Simulation summary

PBE0 predicts that rock-salt AgF (Fm-3m) has a calculated band gap of 2.21 eV. As measured, AgF (Fm-3m) has a band gap of 2.8 eV (4.8 K).
r2SCAN+rVV10 gives monoclinic Ag₂CO₃ a calculated band gap of 0.81 eV. As measured, it has a band gap of 2.5 eV (monoclinic).
r2SCAN+rVV10 gives tetragonal Pd₂HgAgTe₂ (P4mm) a calculated band gap of 0.00 eV.
PBE gives tetragonal IrV a calculated band gap of 0.00 eV.
r2SCAN predicts that orthorhombic AuAgK₂S₂ (Pmma) has a calculated band gap of 2.45 eV.
PBE predicts that orthorhombic Al₃CoLi₆ (Pmm2) has a calculated band gap of 0.00 eV.
HSE06 predicts that orthorhombic AuTlSe₂ (Pmmm) has a calculated band gap of 0.00 eV.
r2SCAN predicts that Sr2RuTcO6 (Cmcm) has a calculated band gap of 0.25 eV.
HSE06 gives monoclinic NbCuI₆ (P2/m) a calculated band gap of 0.48 eV.
HSE06 gives triclinic NbTe₃Br₆ (P-1) a calculated band gap of 0.00 eV.
HSE06 predicts that orthorhombic LaO₄ (Pcca) has a calculated band gap of 2.77 eV.
HSEsol predicts that orthorhombic InCa₂NaS₄ (Cmmm) has a calculated band gap of 2.50 eV.
HSEsol gives orthorhombic LuLiK₂P₂ (Ibam) a calculated band gap of 2.08 eV.
r2SCAN+U predicts that monoclinic MnFeO₄H (P2₁) has a calculated band gap of 1.20 eV.
r2SCAN predicts that monoclinic LaSeS (P2₁/c) has a calculated band gap of 1.23 eV.
r2SCAN predicts that marcasite-type RuP₂ has a calculated band gap of 0.62 eV. Measurements on it find an optical gap of 0.8 eV (298 K).
HSE06 predicts that cubic PtK₂H₆ (Fm-3m) has a calculated band gap of 5.04 eV.
HSE06 predicts that delafossite AgFeO2 (R-3m) has a calculated band gap of 2.41 eV. In experiments on AgFeO2 (R-3m), the optical gap is 1.82 eV (3-layer polytype, powder, diffuse reflectance).
r2SCAN+D4 predicts that orthorhombic C₅H₇S₂Cl (Pnma) has a calculated band gap of 2.61 eV.
r2SCAN gives CsPbAlTe3 (Cmcm) a calculated band gap of 1.04 eV.
HSE06 predicts that monoclinic ThOF₂ (C2/m) has a calculated band gap of 6.78 eV.
HSE06 gives CuGaTe2 (Pna21) a calculated band gap of 1.39 eV. When CuGaTe2 (I-42d) is measured, the band gap is 1.2 eV.
HSE06 predicts that β-Mg2P2O7 (C2/m) has a calculated band gap of 7.49 eV.
GW (G₀W₀@r2SCAN) predicts that tetragonal AlAuO₂ (I4₁/a) (start: r²SCAN) has a calculated band gap of 1.65 eV.